compound	space group	system	experiment	theory	result
potassium indium telluride (KInTe2)	No. 140	under biaxial strain of +1.5% in the (110) plane	unstrained KInTe2 (I4/mcm): volume = 33.78 Å³/atom (296 K, diffraction)	PET-MAD-S 1.6 (machine-learned potential)	volume 35.8 Å3/atom
LaBiFe2O6	R3	+2% biaxial strain in the (0001) plane	-	RPBE	net spin moment 0.00 μ_B/atom
tungsten molybdenum nitride (W3Mo5N8)	No. 156	uniaxial [0001] strain of +0.8%	-	DFT (PBEsol)	volume 9.9 Å3/atom
intermetallic CoAgAl	No. 6	at 2.5 gigapascals	-	DFT (PBE)	net spin moment 0.31 μ_B/atom
Sn2Ge2SSe3	Pm	-1% biaxial strain in the (001) plane	-	rev-vdW-DF2	strain energy per atom 1.497 meV per atom; direction-averaged in-plane stress σ_ip (positive for tension) -0.898 GPa
YPbPTe	P4/mmm	-	-	MACE-MPA-0 (machine-learned potential)	volume 28.9 Å3/atom
lithium strontium tin sulfide (Li2SrSnS4)	No. 121	at 2 gigapascals	Li2SrSnS4 (I-42m) at ambient pressure: band gap = 3.1 eV (powder, optical absorption edge)	HSE06@PBE	calculated lowest direct bandgap 3.578 eV
tantalum niobium molybdenum sulfide (TaNbMo2S8)	No. 6	uniaxial [010] strain of -3.6%	-	GFN1-xTB (tight binding)	density of states within about 0.4 eV of the Fermi energy 0.542 states/eV per atom; strain energy per atom 10.69 meV per atom; axial stress under uniaxial loading (tensile positive) -6.271 GPa